Computed values

compound, space group, case, functional, result, measured
ordered AlP0.5As0.5, R3m, "+3% biaxial strain in the (0001) plane, other dimensions held", MACE-MPA-0 (machine-learned potential), "energy relative to the unstrained cell 25.08 meV/atom; mean in-plane stress, positive in tension 5.715 GPa", -
Ga3Al3P2As4, P3m1, -, PBE, hole mass (harmonic mean over directions) 0.207 m_e, -
CoFe, P-6m2, +1% uniaxial strain along [0001], PET-OMAD-S (machine-learned potential), "energy relative to the unstrained cell 1.492 meV/atom; uniaxial stress, positive in tension 4.868 GPa", -
ScInGa2O6, P3m1, -, PBEsol, static permittivity 20.6, -
WMoO6, P4cc, +1% biaxial strain in the (001) plane, PBEsol, volume 13.6 Å³/atom, -
FeCo3, P-6m2, -, PBE, density of states within about 0.4 eV of the Fermi level 1.098 states/eV per atom; spin polarisation near the Fermi level -57.79 %; largest spin moment on one atom 2.475 μB, -
cubic SrZrO3, Pm-3m, at 2.5 GPa, PBEsol, mean electron mass 0.47 m_e, -
Mo2Rh3, P-3m1, at 20 GPa, PBEsol, change in volume -6.077 %, -
elpasolite Cs2LiLaCl6, Fm-3m, +0.75% shear strain between [001] and [110], r2SCAN, energy relative to the unstrained cell 0.062 meV/atom; shear stress 0.085 GPa, -
Ni3Fe, Pmmn, -, r2SCAN+rVV10, density of states within about 0.2 eV of the Fermi level 0.698 states/eV per atom; spin polarisation near the Fermi level -61.11 %; largest spin moment on one atom 3.147 μB, "Ni3Fe (Pm-3m): ordered moment = 2.75 μB (for Fe, neutron diffraction)"
HgF2, Fm-3m, -, MACE-MPA-0 (machine-learned potential), volume 15.2 Å³/atom, volume = 14.17 Å³/atom (diffraction)
ordered W0.5Mo0.5S1.5Se0.5, P3m1, -, LDA (VWN), theoretical smallest direct gap 1.338 eV, -
NbMoSe4, -, two-dimensional (2D) nanosheet, PBEsol, density of states within about 0.2 eV of the Fermi level 0.681 states/eV per atom, -
ZnIn4SiN6, Cm, -, optB88-vdW, volume 14.2 Å³/atom, -
ordered PbAl0.25Ga0.75SiH, P3m1, -, optB88-vdW, density of states within about 0.4 eV of the Fermi level 0.178 states/eV per atom, -
BaYAs, I4/mmm, -, SCAN, density of states within about 0.2 eV of the Fermi level 0.912 states/eV per atom, -